r2SCAN0 gives CsSbS2 (P21/c) a calculated direct gap Eg^dir of 3.66 eV.
Measurements on Sc2Co (I4/mcm) find a = 6.375, c = 5.616 Å (CuAl2 type). revPBE+D3 predicts that Sc2Co (I4/mcm) has a unit-cell edge length a of 6.189 Å and a lattice parameter c of 5.511 Å.
In the lab, Cu3Au (Pm-3m) shows a C11 of 187 GPa (L1_2, single crystal, 298 K) and a C12 of 138.3 GPa (single crystal). In the lab, Cu3Au (fcc, Fm-3m) shows a Young's modulus of 114.74 GPa (polycrystal). MS2 gives L12 Cu3Au (Pm-3m) a shear modulus (isotropic average) of 58.4 GPa, a Young's modulus (isotropic average) of 157 GPa, a Poisson's ratio (polycrystalline average) of 0.346, an elastic modulus C11 of 215 GPa, an elastic modulus C12 of 148 GPa and an elastic modulus C13 of 148 GPa.
vdW-DF-cx predicts that AlTi4N3 (P63/mmc) (remark: the same as without the splitting, since it is a metal in vdW-DF-cx) has a maximum phonon frequency at Γ with the non-analytical term correction of 619 cm⁻¹.
optB88-vdW gives barium manganese arsenide (I4/mmm) a volume of 22.2 Å³ per atom.
In experiments on MnSO4 (Cmcm), the volume is 12.09 Å³/atom (diffraction). PET-OMATPES (a learned potential that was trained on r2SCAN), at its own relaxed structure and not DFT's predicts that alpha-manganese sulfate has a volume of 11.9 Å³ per atom.
As measured, RbF (Fm-3m) has a = 5.652 Å (fcc, 298 K). HSE06 hybrid DFT predicts that B1 rubidium fluoride has a unit-cell edge length a of 5.691 Å.
In the lab, Ni3V2O8 (Cmce) shows a bulk modulus of 139 GPa (kagome staircase, orthorhombic, 298 K, third-order Birch-Murnaghan fit, hydrostatic data up to 7.6 GPa, synchrotron powder XRD). PBE0 predicts that kagome-staircase nickel orthovanadate has an incompressibility of 142 GPa.
When EuO (Fm-3m) is measured, the saturation moment per atom is 3.4 μB (rock-salt). r2SCAN+D3 predicts that rock salt europium monoxide has a net magnetic moment μ of 3.48 μ_B/atom.
When NdPO4 (P21/c) is measured, the static permittivity is 10.3 (ceramic, microwave frequency). PBE0 predicts that NdPO4 (P21/c) has a total (electronic + ionic) dielectric constant of 10.9.
In the lab, KInS2 (C2/c) shows a volume of 27.91 Å³/atom (diffraction). vdW-DF-cx predicts that KInS2 (C2/c) has a volume of 27.9 Å³ per atom.
In experiments on LaB6 (Pm-3m), the formation enthalpy is -400 kJ/mol (cubic hexaboride). DFT-LDA gives lanthanum hexaboride (Pm-3m) a ΔEf of -0.57 eV per atom.
Experimentally, HgSb4S8 (C2/c) has a static permittivity of 27 (livingstonite, in the basal plane, 295 K, at microwave frequency). r2SCAN+D3 predicts that livingstonite (HgSb4S8) has a total (electronic + ionic) dielectric constant of 98.2.
SCAN gives lanthanum tritelluride (Cmcm) a volume of 32.9 Å³ per atom.
Measurements on Zr2InC (P63/mmc) find a = 3.34, c = 14.91 Å (MAX phase). MS2 gives Zr2InC MAX phase (P63/mmc) a unit-cell edge length a of 3.347 Å and a lattice parameter c of 14.972 Å.
When ZnGeN2 (Pna21) is measured, a = 5.467, b = 6.446, c = 5.191 Å (powder XRD, on the paper's own axes). HSE06 hybrid DFT predicts that orthorhombic zinc germanium nitride has a unit-cell edge length a of 5.451 Å, a lattice parameter b of 6.436 Å and a lattice parameter c of 5.183 Å.